Simulation summary

Task: estimate the DFT-PBEsol result for RbCsClBr in P4mm, No. 99.
Answer: mean electronic dielectric constant ε∞ 2.995

Task: estimate the DFT-PBEsol result for a neutral oxygen interstitial in α-Ti in P63/mmc, No. 194 (36-atom host supercell, chemical potentials taken from the elemental phases).
Answer: defect formation enthalpy ΔHf -5.9 eV

Q: What does DFT-r2SCAN give for a neutral N vacancy (next to 1 Nb, 4 Ta and 1 Ti) in TiTa2Nb2N5 in I4/mmm (50-atom cell, from the pure elements) (remark: doubtful: it includes the strain energy of another functional's geometry)?
A: The defect formation enthalpy ΔHf is 0.6 eV.

Q: What does PBE+D3(BJ) give for a sheet of MoSSe in Cm (1 layer)?
A: The electron affinity (EA) is 3.9 eV.

Q: What does B3LYP give for bromine-site iodine in LiH2OBr in Cmcm, No. 63 (1/8 substitution)?
A: The computed widest gap in the density of states around EF is 5.714 eV and the computed HOMO-LUMO gap is 5.714 eV.

Task: estimate the DFT-r2SCAN result for the (100) surface of KAgSb2S4 in C2 (17.1 Å film).
Answer: average nearest-neighbor distance 2.526 angstrom, slab thickness between the outermost nuclei 16.91 angstrom and shortest interatomic distance d_min 2.409 angstrom

Task: estimate the DFT-r2SCAN result for the (11-20) surface of FeCo2 in P-6m2 (4.9 Å film) (remark: doubtful: it includes the strain energy of another functional's geometry).
Answer: surface energy γ 2.1 J m-2

In experiments on YB2 (P6/mmm), the volume is 11.98 Å³/atom (diffraction).
Q: What does SevenNet-0 (machine-learned potential) give for AlB2-type YB2?
A: The mean atomic volume is 12 Å³/atom.